Simulation summary

Experimentally, Ti (P63/mmc) has a volume of 17.64 Å³/atom (diffraction). With GFN1-xTB (tight binding), we obtain for hexagonal close-packed titanium a volume of 18 Å³/atom.

Experimentally, Co (Fm-3m) has a volume of 11.13 Å³/atom (291 K, diffraction). With DFT (PBEsol), we obtain for fcc cobalt a volume of 10 Å³/atom.